First-principles data

When SnTe (#62) is calculated with DFT-LDA (remark: without LO-TO splitting), the ω<sub>max</sub>(Γ) is 135 cm-1.
We ran HSE on OSe<sub>3</sub>Te (#1) (remark: without LO-TO splitting) and found that its ω<sub>max</sub>(Γ) is 749 cm-1.
When Pb<sub>2</sub>Si<sub>3</sub> (#12) is calculated with PET-OMat-S (machine-learned potential) (remark: without LO-TO splitting), the ω<sub>max</sub>(Γ) is 446 cm-1.
We ran GGA-PBEsol on HfNiSi<sub>4</sub>Ti<sub>2</sub> (#6) (remark: without LO-TO splitting) and found that its ω<sub>max</sub>(Γ) is 464 cm-1.
When Sn2S3Te (P-3m1) is calculated with r2SCAN+D3(BJ) (remark: without LO-TO splitting), the ω<sub>max</sub>(Γ) is 313 cm-1.
We ran r²SCAN on CuNbNi (#107) (remark: without LO-TO splitting) and found that its ω<sub>max</sub>(Γ) is 257 cm-1.
We ran GGA-PBEsol on Ca<sub>2</sub>STe (#160) (remark: without LO-TO splitting) and found that its ω<sub>max</sub>(Γ) is 255 cm-1.
We ran HSEsol on CaCo<sub>2</sub>Ge<sub>2</sub> (#139) (remark: without LO-TO splitting) and found that its ω<sub>max</sub>(Γ) is 327 cm-1.
When AgHfTa (#129) is calculated with MACE-MPA-0 (machine-learned potential) (remark: without LO-TO splitting), the ω<sub>max</sub>(Γ) is 130 cm-1.
We ran DFT-LDA on Ca3AlO (Pm-3m) (+0.5% uniaxial strain along [110]) (remark: doubtful: the k-mesh, or the interpolation on it, may be too coarse; without LO-TO splitting) and found that its ω<sub>max</sub>(Γ) is 313 cm-1.
We ran GGA-PBEsol on beta-BW (remark: without LO-TO splitting) and found that its ω<sub>max</sub>(Γ) is 672 cm-1.
When InLuSe<sub>2</sub> (#38) is calculated with GGA-PBEsol (remark: without LO-TO splitting), the ω<sub>max</sub>(Γ) is 211 cm-1.
We ran MACE-MPA-0 (machine-learned potential) on CoF<sub>6</sub>Sn (#148) (remark: without LO-TO splitting) and found that its ω<sub>max</sub>(Γ) is 585 cm-1.
We ran r2SCAN+D4 on cristobalite-type NOP (#24) (uniaxial strain ε = -1.6% along [100]) (remark: without LO-TO splitting) and found that its ω<sub>max</sub>(Γ) is 1273 cm-1.
We ran r²SCAN on PbSe<sub>4</sub>Sr<sub>3</sub> (#123) (remark: without LO-TO splitting) and found that its ω<sub>max</sub>(Γ) is 159 cm-1.
We ran GGA-PBEsol on CSi (#24) (+1% isotropic strain within the (001) plane) (remark: without LO-TO splitting) and found that its ω<sub>max</sub>(Γ) is 849 cm-1. When unstrained CSi (3C (zinc blende), F-43m) is measured, the highest zone-centre phonon is 797.5 cm⁻¹ (292 K, FTIR reflectance).
When KNb<sub>2</sub>O<sub>6</sub>Sr (#123) is calculated with HSE (remark: without LO-TO splitting), the ω<sub>max</sub>(Γ) is 755 cm-1.
We ran MACE-MPA-0 (machine-learned potential) on Nb<sub>2</sub>TaZr (#225) (remark: without LO-TO splitting) and found that its ω<sub>max</sub>(Γ) is 151 cm-1.
We ran HSE on BaCaCu<sub>2</sub>P<sub>2</sub> (#164) (remark: without LO-TO splitting) and found that its ω<sub>max</sub>(Γ) is 259 cm-1.
When C<sub>4</sub>Mo<sub>3</sub>W (#25) is calculated with MACE-MPA-0 (machine-learned potential) (remark: without LO-TO splitting), the ω<sub>max</sub>(Γ) is 587 cm-1.
When AlMoV<sub>4</sub> (#123) is calculated with HSE (remark: without LO-TO splitting), the ω<sub>max</sub>(Γ) is 348 cm-1.
When Ag<sub>2</sub>CaGe<sub>2</sub> (#139) (uniaxial strain ε = -1% along [110]) is calculated with r²SCAN (remark: without LO-TO splitting), the ω<sub>max</sub>(Γ) is 258 cm-1.
We ran r2SCAN+D3(BJ) on Ga<sub>2</sub>In<sub>3</sub>P<sub>2</sub>Sb<sub>3</sub> (#5) (remark: without LO-TO splitting) and found that its ω<sub>max</sub>(Γ) is 339 cm-1.
When I<sub>6</sub>IrLiRb<sub>2</sub> (#164) (pressurized to 4 GPa) is calculated with DFT-LDA (remark: without LO-TO splitting), the ω<sub>max</sub>(Γ) is 318 cm-1.
When GaRu<sub>3</sub> (#225) (keeping the Fe<sub>3</sub>Ga lattice) is calculated with SevenNet-l3i5 (machine-learned potential) (remark: without LO-TO splitting), the ω<sub>max</sub>(Γ) is 268 cm-1.
When CsHKSb (#156) is calculated with MACE-MPA-0 (machine-learned potential) (remark: without LO-TO splitting), the ω<sub>max</sub>(Γ) is 1607 cm-1.
We ran r²SCAN on AgF<sub>6</sub>Fr<sub>2</sub>Ga (#225) (+0.75% isotropic strain within the (111) plane) (remark: without LO-TO splitting) and found that its ω<sub>max</sub>(Γ) is 497 cm-1.
We ran HSE on antiperovskite Co<sub>3</sub>InN (remark: without LO-TO splitting) and found that its ω<sub>max</sub>(Γ) is 581 cm-1.
We ran HSE on Al<sub>2</sub>IrPt<sub>2</sub> (#164) (pressurized to 5 GPa) (remark: without LO-TO splitting) and found that its ω<sub>max</sub>(Γ) is 376 cm-1.
We ran DFT-LDA on rock-salt CTi (#225) (uniaxial strain ε = -0.75% along [001]) (remark: without LO-TO splitting) and found that its ω<sub>max</sub>(Γ) is 575 cm-1.
When Ag<sub>2</sub>Au<sub>2</sub>O<sub>4</sub>PbSn (#5) (+0.5% isotropic strain within the (001) plane) is calculated with GGA-PBEsol (remark: without LO-TO splitting), the ω<sub>max</sub>(Γ) is 535 cm-1.
When AgMn2TlTe4 (I-42m) is calculated with HISS (remark: without LO-TO splitting), the ω<sub>max</sub>(Γ) is 187 cm-1.